Computed values

Cu2SO in Fmmm
functional: HSE06
remark: doubtful: it relaxed to a cell whose proportions differ from the given one's by over 8%
volume: 14.8 Å³/atom

cubic Zr₂MoAu in Fm-3m, (001) plane strained biaxially by +3%
functional: r²SCAN+D3(BJ)-ATM+SOC
density of electronic states g(E) within roughly 0.2 eV on either side of the Fermi level: 0.814 states/eV per atom
Fermi-surface average of vF: 3.700 10⁵ m/s
E_strained − E_unstrained: 20.30 meV per atom
average in-plane stress (tensile positive): 5.944 GPa

orthorhombic CdMg₂OTe₂ in C222
functional: HSE06
formation enthalpy: -0.96 eV per atom

cubic Ba₂LaBiO₆ in Fm-3m
functional: rMS-RPBEl
calculated direct gap Eg,dir: 2.400 eV
observed: Ba2LaBiO6 (monoclinic double perovskite, C2/m): optical gap 1.77 eV (powder, diffuse reflectance)

rhombohedral Ca₂CdWO₆ in R3
functional: r²SCAN
remark: doubtful: two programs disagree under PBEsol
orientationally averaged effective hole mass (harmonic average): 2.134 m_e

tetragonal WMo₅Al₂ in P-4m2
functional: PBEsol
frequency of the lowest Γ-point optical mode (negative values denote imaginary frequencies): 142.5 1/cm
ρph(300 K) in the ab plane: 20.19 μΩ·cm
c-axis ρe-ph at room temperature: 22.13 μΩ·cm
λ: 0.314
electron mean free path at room temperature: 7.271 nm

cubic argon in Pm-3n, at 1.5 gigapascals
functional: HSE06+D3
remark: doubtful: two programs disagree under rVV10
frequency of the lowest Γ-point optical mode (negative values denote imaginary frequencies): 44.57 1/cm

SrCa2O3 in Immm
functional: PBEsol
remark: without LO-TO splitting
highest-frequency Γ mode without LO–TO splitting: 534 1/cm

Pb7STe6 in R-3m
functional: r²SCAN
formation enthalpy: -0.53 eV per atom

monoclinic potassium germyl in P2₁/m
functional: r²SCAN
mean nearest-neighbour (NN) distance of potassium for a coordination number of 9: 2.888 Å

MoTaO4 in P-421m
functional: vdW-DF2
volume: 12.2 Å³/atom

Mg3PtSi3Ge2 in P-62m
functional: r²SCAN
volume: 17.1 Å³/atom

L10 CoPt in P4/mmm, +2% [001] uniaxial strain
functional: r²SCAN
remark: without LO-TO splitting
highest-frequency Γ mode without LO–TO splitting: 201 1/cm

monoclinic Ba₄Zn₂BiAsSb₂ in Pm
functional: PBEsol
volume: 33.5 Å³/atom

Rh3P2 in P-4m2
functional: HSE06
formation enthalpy: -0.94 eV per atom

tetragonal Ca₂PtFeN in P4/mmm
functional: MACE-MPA-0 (machine-learned potential)
volume: 17.5 Å³/atom

rhombohedral CdAlSbSe in R3m
functional: HSE06
calculated bandgap energy: 1.23 eV

Li2PtO3 in C2/m, +1.5% uniaxial strain along [100]
functional: r²SCAN
a-axis length: 5.273 Å
b-axis lattice constant: 8.936 Å
c-axis length: 5.075 Å
ρ_calc: 7.625 g/cm^3
mean NN distance: 2.056 Å
min. Pt–1NN distance: 2.027 Å
observed: Li2PtO3 (C2/m): a = 5.184 Å (on the paper's own axes)

cubic ZrMnCoGe in F-43m
functional: PBEsol
frequency of the lowest Γ-point optical mode (negative values denote imaginary frequencies): 198.8 1/cm

AuIn in I41/amd
functional: WC
remark: doubtful
Fermi-surface average of vF: 9.795 10⁵ m/s

monoclinic Cs₂Rb₃LiF₆ in C2
functional: r²SCAN
ρ_calc: 3.933 g/cm^3
mean NN distance: 2.404 Å
a-axis length: 6.522 Å
b-axis lattice constant: 13.22 Å
c-axis length: 6.517 Å
lattice angle β of the conventional cell: 104.9 degrees

trigonal GaAlPSb in P3m1
functional: PBEsol
volume: 24.2 Å³/atom

hexagonal zinc telluride in P6₃mc, (10-10) plane strained biaxially by -1.2%
functional: rev-vdW-DF2
calculated bandgap energy: 1.01 eV
observed: ZnTe (P63mc): band gap 2.3 eV (nanostructure, micro-photoluminescence of single nanowires at room temperature)

tetragonal RuPt₄ in I4/m
functional: LDA
formation enthalpy: 0.01 eV per atom

CsNS3 in R3m
functional: HSE06
remark: doubtful: the cell may not be fully relaxed
calculated bandgap energy: 0.86 eV

tetragonal LiBa₄CuC₂O₁₀ in I-42m
functional: r²SCAN0
calculated direct gap Eg,dir: 4.433 eV

trigonal Nb₄TiMo in P-3m1
functional: PBEsol
electrical resistivity at 300 K: 30.7 μΩ·cm

In4Ga2P3As3 in P3m1
functional: HSE06
a-axis length: 4.143 Å
c-axis length: 20.37 Å
ρ_calc: 5.025 g/cm^3
mean NN distance: 2.490 Å
min. In–1NN distance: 2.543 Å
distance from indium to the furthest atom in its first coordination sphere: 2.639 Å

monoclinic MgHgS₂ in Cm
functional: r²SCAN
formation enthalpy: -0.94 eV per atom

tetragonal RuCu in I4₁/amd
functional: HSE06
density of electronic states g(E) within roughly 0.2 eV on either side of the Fermi level: 0.755 states/eV per atom
Fermi-surface average of vF: 4.232 10⁵ m/s

trigonal Sc₆O in P-31m, -1.5% [0001] uniaxial strain
functional: PBEsol
volume: 20.0 Å³/atom

rhombohedral YIn₃GaN₅ in R3m
functional: r²SCAN
formation enthalpy: -0.44 eV per atom